First-principles data

crystal  symmetry  system  measured  method  remark  result
AgTi2TaS6  P-31m  -  -  r²SCAN+rVV10  -  calculated density 4.95 g/cm3; E_hull (compound itself excluded from the hull) 38 meV per atom; cohesive energy per atom 5.22 eV/atom; density of states at the Fermi level 0.47 per eV per atom
Na-doped ZnTe (10^16.65 cm⁻³) grown at 800 °C with an anion share of 0.2  -  -  -  VASP (PBEsol)  -  log₁₀(p/cm⁻³) 17.85; acceptor binding energy 0.0447 eV; log10 of the compensating charge concentration in cm⁻³ 15.48; supersaturation Δμ -0.391 eV
AsLiO6Te  P312, No. 149  -  -  r²SCAN+rVV10  -  ΔE_f -1.43 eV/atom
Cs5Ca2Sn2Cl13  I4mm  -  -  r²SCAN+rVV10  -  ΔE_f -2.20 eV/atom
Li2ZnO2  P-4m2  -  -  r2SCAN  -  theoretical minimum direct band gap 3.27 eV
NdPO4  P6222  -  NdPO4 (P21/c): volume = 12.14 Å³/atom (diffraction)  r2SCAN  -  average volume per atom 15.6 Å³ per atom
rock-salt CPa  -  -  -  r²SCAN+rVV10  -  calculated density 12.37 g/cm3; E_hull (compound itself excluded from the hull) -52 meV per atom; cohesive energy per atom 7.87 eV/atom; density of states at the Fermi level 0.76 per eV per atom
surface with H3CO–Si(O)(O)–Si–F dimers under −1% strain  -  -  -  Quantum ESPRESSO (PBE, equivalent core)  -  right-atom Si 2p core level shift 1.25 eV
L21 Co2HfSn  -  -  density = 11.56 g/cm³ (AlCu2Mn type, X-ray density)  r2SCAN  -  calculated density 11.45 g/cm3; E_hull (compound itself excluded from the hull) -61 meV per atom; cohesive energy per atom 5.16 eV/atom; density of states at the Fermi level 0.18 per eV per atom
AuLa3Mg3Ni2 (12-30)  P-6, No. 174  no spin  -  r2SCAN  -  surface energy per unit area 0.96 J/m²
F4LiNi  C2/m, No. 12  -  -  r²SCAN+U  -  net magnetization 0.00 μ_B/atom
AgBiSr  P4/nmm, No. 129  -  -  r2SCAN  -  ΔE_f -0.68 eV/atom
AlP4Si3Tl  Cm, No. 8  -  -  HSE06  -  theoretical energy band gap 1.05 eV
Si3V3W2  P63/mcm, No. 193  -  -  r2SCAN  -  calculated density 8.72 g/cm3; E_hull (compound itself excluded from the hull) 183 meV per atom; cohesive energy per atom 5.79 eV/atom; density of states at the Fermi level 0.51 per eV per atom
InNi4Y (111)  F-43m, No. 216  no spin  -  r2SCAN  -  surface energy per unit area 1.77 J/m²
CsSnCl3  Pnma  -  CsSnCl3 (monoclinic, P21/c): density = 3.46 g/cm³ (single crystal, X-ray density)  r²SCAN+rVV10  -  calculated density 3.81 g/cm3; cohesive energy per atom 3.35 eV/atom
Cs2Pd2Pt (0001)  P-3m1, No. 164  -  -  r2SCAN  -  surface energy per unit area 0.06 J/m²
CaSc2Se4  Fd-3m, No. 227  -  -  r2SCAN  -  theoretical energy band gap 1.99 eV
1T-S2Ti  -  -  density = 3.28 g/cm³  vdW-DF-cx  -  calculated density 3.38 g/cm3; density of states at the Fermi level 0.17 per eV per atom
CsTlF2  P21/m  (110) surface  -  r²SCAN+rVV10  perhaps lowered by a distortion  surface energy per unit area 0.29 J/m²
CaBi2O6  P-31m  (0001) surface  -  HSE06, with the vacuum from r²SCAN+rVV10  -  HSE06 depth of the valence band maximum below the vacuum level 7.27 eV; hybrid-functional (HSE06) electron affinity at the most stable facet 4.61 eV
ZrIr2  I41/amd  interstitial O  -  r2SCAN  -  binding energy (BE) of one additional O atom 1.73 eV; ΔV_rel(O_i) 7.9 Å^3; change in total magnetic moment of the cell on adding one O atom 0.00 μB
F2O4TaV  P21, No. 4  -  -  r2SCAN  -  ΔE_f -2.85 eV/atom
BaSiAs2  I-4m2  -  -  HSE06  -  theoretical minimum direct band gap 0.58 eV
YCuTe2  P63mc  (10-10) surface  -  r²SCAN+rVV10  -  ionization energy 5.03 eV
BrLaO  Cmcm, No. 63  -  BrLaO (PbFCl type, P4/nmm): density = 6.11 g/cm³ (X-ray density from lattice constants, X-ray diffraction)  r²SCAN+D4  -  calculated density 5.19 g/cm3; E_hull (compound itself excluded from the hull) 33 meV per atom
CaCl4Ge  C2/m, No. 12  -  -  vdW-DF-cx  -  calculated density 2.61 g/cm3; E_hull (compound itself excluded from the hull) 19 meV per atom
AsMgPt  F-43m, No. 216  -  -  r2SCAN  -  net magnetization 0.00 μ_B/atom
Al4LaMg  F-43m, No. 216  -  -  r2SCAN  -  ΔE_f -0.21 eV/atom
LaAuGe  P63mc  -  -  PBE  -  net magnetization 0.00 μ_B/atom
CoSi2-contacted silicon with the Ni-first B-type interface at a doping level of 1.5×10²⁰/cm³  -  -  -  Ours   (PBE)  -  Φ_Bn 0.509 eV; separation work 2.36 J/m²; depth at which the Fermi level lies in the slab's own bands 0.00 eV; decimal logarithm of the specific contact resistivity ρ_c on the n-doped semiconductor -8.22 Ω cm²; log10 of the p-type specific contact resistivity -8.84 Ω cm²
PaHfTc2  Fm-3m  (100) surface  -  r²SCAN+rVV10  -  work function Φ 3.80 eV